DFT results

crystal, symmetry, measured, theory, formation energy [eV/atom]
RbAc6P5Te2, R-3m, -, r²SCAN, -1.73
CoTe3, "P2_1/c, no. 14", -, r²SCAN+rVV10, -0.10
TaNi5Bi2, I4/mmm, -, r²SCAN+rVV10, -0.07
Sr7In3O2, "Cmmm, no. 65", -, r²SCAN, -1.31
CrSi2-type WAl2, -, -, r²SCAN, -0.02
Cs2MgAu9, "Pmm2, no. 25", -, GGA-PBEsol, -0.16
Mo8TcS15, "P3m1, no. 156", -, r²SCAN+rVV10, -0.81
magnesium dibromide (MgBr2), "P4_2/nmc, no. 137", "MgBr2 (P-3m1): formation enthalpy -524.2 kJ/mol (powder, 298 K, solution calorimetry)", r²SCAN+rVV10, -1.61